compound & space group & case & theory & remark & theoretical E$_g$ [eV] & experimental value \\
\hline
bismuth oxyselenide & I4/mmm & - & revPBE+D3(BJ) & - & 0.54 & - \\
Mg$_2$InGa$_3$O$_8$ & R$\bar{3}$m & - & MS2 & - & 2.92 & - \\
anatase hafnium oxide (001) surface & - & 5.2 Å slab & HSE06@PBE & - & 5.40 & bulk HfO2 (phase not stated): band gap = 5.9 eV \\
In2AlP2As & P3m1 & (11-20) surface, 4.2 Å film & RPBE & - & 2.06 & - \\
WMo2 & I4/mmm & (110) surface, 6.7 Å film & optB88-vdW & - & 0.00 & - \\
Zn2SeS & P-4m2 & - & HSE06@PBE & - & 2.73 & - \\
sodium cuprate(III) & C2/m & (010) slab, 5.5 Å slab & r2SCAN & doubtful: so small a gap may close between the k-points & 0.06 & - \\
TaWSi4 & Cmmm & - & PBEsol & - & 0.00 & - \\
AlGaTeSe & Pm & - & HSEsol & - & 1.17 & - \\
Ti$_2$HfCN$_2$ (10$\bar{1}$0) surface & P$\bar{3}$m1 & 8.0 Å slab & WC & - & 0.00 & - \\
zirconium disilicide (110) surface & Fddd & 8.8 Å slab & r2SCAN & - & 0.00 & bulk ZrSi2 (Cmcm): band gap = 0 eV (metallic, no gap) \\
NiAgCu2 & P4mm & (110) surface, 5.7 Å film & PBEsol & - & 0.00 & - \\
potassium phosphide (10$\bar{1}$0) surface & P6$_3$/mmc & 9.9 Å slab & PBE+D3 & - & 0.00 & - \\
Au & Im-3m & - & PBEsol & - & 0.00 & Au (Fm-3m): band gap = 0 eV (a metal, no gap) \\
CoNiSi$_2$ & P2$_1$ & - & vdW-DF2 & - & 0.00 & - \\
CdCl2-type cobalt chloride & R$\bar{3}$m & two-dimensional structure, 4 ML & rVV10 & - & 0.51 & CoCl2 (R-3m): band gap = 3.9 eV (film, 1 layer, scanning tunnelling spectroscopy at low temperature) \\
beta-silicon nitride & - & - & HSE06 & - & 5.78 & Si3N4 (amorphous): band gap = 5.0 eV (stoichiometric) \\
Tl$_2$ScAlF$_8$ & I4/mmm & - & GW (G0W0@PBEsol) & - & 6.87 & - \\
lithium aluminum disulfide (11$\bar{2}$0) surface & R3m & 11.3 Å slab & PBE+D3 & - & 2.24 & - \\
InB2AlP4 & Amm2 & - & r2SCAN & - & 0.66 & - \\
CdZn$_3$O$_4$ & P3m1 & - & HSE06@PBE & - & 1.73 & CdZn3O4 (alloy, P63mc): band gap = 2.46 eV (film, near-band-edge luminescence) \\
Na$_2$ClBr & R$\bar{3}$m & - & PBE & - & 4.56 & - \\
BST50 & Pmm2 & - & GW (G0W0@PBE) & - & 3.50 & Ba0.5Sr0.5TiO3 (alloy, Pm-3m): optical gap = 3.2 eV (film, spin-coated at 8000 rpm on Si(100), annealed 850 C, reflectance Tauc plot) \\
PdNiSi$_4$ & R$\bar{3}$m & - & r2SCAN & - & 0.00 & - \\